Computed values

zinc scandium oxide (Zn3Sc2O6) (#160) | r2SCAN | computed band gap: 2.52 eV
hafnium titanium tungsten silicide (HfTiWSi6) (#3) | PBEsol | K_0: 175 GPa
Si3Ge2Sn (I-4m2), +2.4% uniaxial strain along [001] | r2SCAN | computed band gap: 0.43 eV
lead platinum tungsten oxide (PbPtWO6) (#149) | r2SCAN0+SOC | atomic volume: 14.0 Å³/atom
Rh-Ni-Ga compound Rh3NiGa2 (#164), +0.75% shear strain between [0001] and [11-20] | PBEsol | softest optical mode frequency at q = 0 (negative if unstable): 102.0 cm^-1
La2Lu2S4SeTe (#5) | HISS (remark: doubtful: the cell is unstable against strain in DFT) | G_Hill: 16.21 GPa | Hill-averaged Young's modulus: 44.15 GPa | Poisson's ratio (Voigt–Reuss–Hill average): 0.362 | longitudinal wave speed c_L in a polycrystal: 3.803 km/s | transverse sound velocity v_t of the polycrystalline aggregate: 1.769 km/s | Debye temperature derived from elastic moduli: 189.1 K
SrCa2LaRu (P4/mmm) | r2SCAN | density: 3.737 g/cm^3 | average nearest-neighbour interatomic distance: 3.008 Å | length of lattice vector a: 5.898 Å | c: 5.209 Å | avg. NN distance at the Ru site (6 neighbors): 2.834 Å
c-Zr3N4 (I-43d), -2% biaxial strain in the (001) plane | HSE06 | softest optical mode frequency at q = 0 (negative if unstable): 143.1 cm^-1
nickel silicide (NiSi) (#141) | r2SCAN | density of electronic states g(E) within roughly 0.2 eV on either side of the Fermi level: 0.497 states/eV per atom | mean Fermi velocity ⟨v_F⟩: 4.442 10⁵ m/s | Drude plasma energy ħω_p averaged over directions: 5.800 eV | in-plane Drude plasma frequency: 6.213 eV | intraband plasma energy for polarisation parallel to the c axis: 4.869 eV | orientationally averaged ρλ figure of merit: 8.571 10⁻¹⁶ Ω m² [lab value: NiSi (Pnma): plasma energy = 3.8 eV (Drude fit to optical constants)]
Hf2Sn2O (P4/mmm) | r2SCAN | density of electronic states g(E) within roughly 0.2 eV on either side of the Fermi level: 0.348 states/eV per atom
magnesium cadmium sulfide (MgCd5S6) (#8), -1.2% biaxial strain in the (010) plane | r2SCAN | low-frequency dielectric constant: 8.4
ordered CuBr0.5I0.5 (#101) | LDA (remark: doubtful) | electron effective mass m*: 0.89 m_e
MoS4Te4W3 (#156) | PET-OMAD-S+D3(BJ) (machine-learned potential) | softest optical mode frequency at q = 0 (negative if unstable): 20.88 cm^-1
magnesium calcium iodide (Mg2CaI6) (#12) | SCAN0 | computed band gap: 5.60 eV
La4Au2Zn3Ag3 (Fmm2) | HSE03 (remark: doubtful: the cell and its end members may not have kept one structure) | energy relative to the composition-weighted average of La2AuAg3 and La2AuZn3 in their Pmm2 forms: -14.39 meV atom⁻¹
AgCuGeTe4Zn (#82) | PBEsol | softest optical mode frequency at q = 0 (negative if unstable): 40.37 cm^-1
lanthanum palladium arsenide (LaPdAs) (#216), on the lattice of LaPdSb | HSE06 | computed band gap: 0.84 eV
GeLi2RaSe4 (#121) | rVV10 | computed band gap: 1.17 eV
Y2HfP3 (I4/mmm) | MACE-MPA-0 (machine-learned potential) | elastic stiffness c44: 55.32 GPa | Poisson's ratio (Voigt–Reuss–Hill average): 0.221 | longitudinal wave speed c_L in a polycrystal: 5.862 km/s | transverse sound velocity v_t of the polycrystalline aggregate: 3.507 km/s | Debye temperature derived from elastic moduli: 419.3 K
titanium tantalum aluminum carbide (Ti3Ta3Al2C4) (#156) | r2SCAN | density of electronic states g(E) within roughly 0.4 eV on either side of the Fermi level: 0.296 states/eV per atom
HgZn3STe3 (Amm2) | Stillinger-Weber (force field) | atomic volume: 27.4 Å³/atom
C3Ge7Si4 (#160) | r2SCAN | atomic volume: 17.3 Å³/atom
BaNiRuGe2 (F222) | r2SCAN | computed band gap: 0.00 eV
S2Sc2Se (#166) | ωB97X | computed smallest valence-to-conduction band gap at the same k-point: 8.348 eV
PdSeTe (#14) | LDA (remark: doubtful: this method may have relaxed the cell to another structure than the given one) | atomic volume: 21.0 Å³/atom
Sc2LaSi6 (P6/mmm) | r2SCAN (remark: doubtful) | density of electronic states g(E) within roughly 0.2 eV on either side of the Fermi level: 0.468 states/eV per atom
La-Cu compound La2Cu (#58) | WC | computed band gap: 0.00 eV
GeN8Sn3Zn4 (#1), at 15 GPa | HSE06 | computed smallest valence-to-conduction band gap at the same k-point: 2.079 eV
C3GeSi3Sn (#6) | LDA | density of electronic states g(E) within roughly 0.2 eV on either side of the Fermi level: 0.086 states/eV per atom
Li-Sc-Pt-Sn compound LiScPtSn (#216) | r2SCAN | atomic volume: 17.1 Å³/atom
W-Ag-Ni compound WAgNi4 (#216) | r2SCAN | ΔH_f: 0.18 eV atom⁻¹
HfNbMo2N4 (P3m1) | PBEsol | atomic volume: 10.4 Å³/atom